Calculated properties

GGA-PBE run on CaSO4 in F-43m, +1% uniaxial strain along [001] finished: volume = 26.4 Å³/atom [lab value: unstrained CaSO4 (Cmcm): volume 12.72 Å³/atom (diffraction)]
rSCAN run on tetragonal PdNi9Al2 in P4/mmm, no. 123, (001)-plane biaxial strain: -3% finished: density of states within about 0.4 eV of the Fermi level = 0.926 states/eV per atom, spin polarisation near the Fermi level = -54.68 %, largest spin moment on one atom = 0.644 μB
DFT-LDA run on trigonal MoSnS3Se in P3m1, no. 156 (remark: doubtful) finished: density of states within about 0.2 eV of the Fermi level = 0.235 states/eV per atom
GGA-PBEsol run on orthorhombic ordered AlP0.5As0.5 in Pmn21, no. 31 finished: bulk modulus = 79 GPa